DFT results

LAK gives Tl$_4$PbTe$_3$ (I4/mcm) a volume of 37 Å³/atom. Experiment gives it a volume of 31.96 Å³/atom (diffraction).

r2SCAN meta-GGA gives Rb3Nb2AsSe11 (Cc) a volume of 31 Å³/atom. Experimentally, Rb3Nb2AsSe11 (Cc) has a volume of 29.12 Å³/atom (diffraction).

r2SCAN+D4 predicts that InP has a volume of 26 Å³/atom. When InP (F-43m) is measured, the volume is 25.03 Å³/atom (diffraction).

rev-vdW-DF2 gives 413 MAX phase AlTi$_4$N$_3$ a volume of 11 Å³/atom. In the lab, it shows a volume of 11.33 Å³/atom (diffraction).

r2SCANh gives KEuGeS$_4$ (P2$_1$) a volume of 26 Å³/atom. Measurements on KEuGeS4 (P21) find a volume of 25.33 Å³/atom (167 K, diffraction).

MS2 gives Na$_2$SiO$_3$ (Cmc2$_1$) a volume of 13 Å³/atom. Experiment gives it a volume of 12.58 Å³/atom (diffraction).

BLYP gives chalcopyrite ZnGeP2 (I-42d) a volume of 22 Å³/atom. In the lab, it shows a volume of 20.05 Å³/atom (diffraction).

DFT (PBE) predicts that thiospinel CuV$_2$S$_4$ has a volume of 17 Å³/atom.

rVV10 gives Pr$_3$Ga$_3$Ge$_2$O$_{10}$S$_3$ (P$\bar{6}$2c) a volume of 16 Å³/atom.

vdW-DF-cx gives C14 HfAl$_2$ a volume of 17 Å³/atom.

PBE0 gives rock-salt UO a volume of 15 Å³/atom. Experiment gives UO (Fm-3m) a volume of 14.89 Å³/atom (diffraction).

r2SCAN0 predicts that Cu2ZnSnS4 (I-4) has a volume of 20 Å³/atom. Measurements on it find a volume of 20.02 Å³/atom (293 K, diffraction).

AM05 gives PtCu3 (Pm-3m) a volume of 12 Å³/atom.

r2SCAN0 predicts that cubic Li$_2$S has a volume of 15 Å³/atom. Experiment gives it a volume of 15.62 Å³/atom (diffraction).

revPBE predicts that orthorhombic EuMnO$_3$ has a volume of 12 Å³/atom. Measurements on it find a volume of 11.67 Å³/atom (diffraction).

BLYP gives MnB$_4$ (P2$_1$/c) a volume of 7 Å³/atom. Measurements on MnB4 (C2/m) find a volume of 7.33 Å³/atom (diffraction).

OFR2 gives chiolite Na$_5$Al$_3$F$_{14}$ a volume of 11 Å³/atom. In the lab, it shows a volume of 11.63 Å³/atom (diffraction).

AM05 predicts that SbO2 (Pna21) has a volume of 13 Å³/atom. Experimentally, it has a volume of 12.83 Å³/atom (diffraction).

r2SCAN meta-GGA gives B1 ZrC a volume of 13 Å³/atom. When ZrC (Fm-3m) is measured, the volume is 12.98 Å³/atom (298 K, diffraction).

vdW-DF3-opt2 gives Ru2Si3 (Pbcn) a volume of 14 Å³/atom. Experimentally, Ru2Si3 (Pbcn) has a volume of 13.45 Å³/atom (diffraction).

HSEsol predicts that SmPd2Al3 (P6/mmm) has a volume of 17 Å³/atom. In the lab, it shows a volume of 17.76 Å³/atom (diffraction).

rVV10 gives RbBiGeS$_4$ (P2$_1$/c) a volume of 28 Å³/atom. Experimentally, it has a volume of 27.41 Å³/atom (153 K, diffraction).

r2SCAN+D4 gives Lu$_5$Ge$_3$ (P6$_3$/mcm) a volume of 23 Å³/atom.

LAK predicts that Pd$_2$Al (Pnma) has a volume of 15 Å³/atom.

optB88-vdW predicts that K$_2$Cd(CN)$_4$ (Fd$\bar{3}$m) has a volume of 24 Å³/atom. Experimentally, K2Cd(CN)4 (Fd-3m) has a volume of 24.06 Å³/atom (diffraction).

MS2 gives full-Heusler Ni$_2$NbGa a volume of 13 Å³/atom.

HSE06 hybrid DFT gives ZrB$_{12}$ (Fm$\bar{3}$m) a volume of 8 Å³/atom. In experiments on ZrB12 (Fm-3m), the volume is 7.82 Å³/atom (293 K, diffraction).

PBE0 gives MoOCl$_2$ (C2/m) a volume of 22 Å³/atom.

DFT (PBE) predicts that hcp Lu has a volume of 29 Å³/atom. Experiment gives it a volume of 29.69 Å³/atom (diffraction).

HSE06 hybrid DFT predicts that NaCl-type AgF has a volume of 16 Å³/atom. Experiment gives it a volume of 14.89 Å³/atom (diffraction).

DFT (PBEsol) predicts that LaCuOTe (P4/nmm) has a volume of 20 Å³/atom.

r2SCANh predicts that Pd$_2$ZrIn (Fm$\bar{3}$m) has a volume of 18 Å³/atom.